DFT results

CdSb₂O₆ (#162) / DFT-r2SCAN / bulk modulus K: 128 GPa
(101̄1)-oriented Fe₃Ir surface (#187) / DFT-r2SCAN / γ_surf: 2.09 J/m^2
Tl2Hg3Te4 (C2/c) / HSE06 with spin-orbit coupling / theoretical bandgap energy: 1.12 eV [observed: optical gap 0.9 eV (at an unstated temperature)]
BaFe₂H₆ (#191) / DFT-r2SCAN / volume per atom: 10.3 A^3/atom
Ti₂Fe₄Al₃ (#164) / DFT-r2SCAN / shear modulus μ: 105 GPa / Young modulus: 258 GPa
Li₂MgH₄ (#91) / r2SCAN+rVV10 / formation energy per atom: -0.38 eV/atom
Sr₂Cu₂CoO₂Se₂ (#139) / DFT-HSE06 / theoretical bandgap energy: 2.23 eV
Tl2BaTe2 (R-3m) / DFT-r2SCAN / volume per atom: 39.6 A^3/atom
(111̄)-oriented Sr₂Mg₃H₁₀ surface (#12) / DFT-r2SCAN / γ_surf: 0.60 J/m^2
KSbTeO6 (Imma) / DFT-r2SCAN / density ρ: 4.88 g/cc / energy relative to the most stable decomposition products: -79 meV atom⁻¹ / E_coh: 4.02 eV/atom
MgMn₂I₆ (#162) / r2SCAN with spin-orbit coupling in second variation / r2SCAN orbital moment on the atom with the largest magnetic moment: 0.017 μB
CNS₂F₅ (#2) / DFT-HSE06 / theoretical minimum direct band gap: 4.52 eV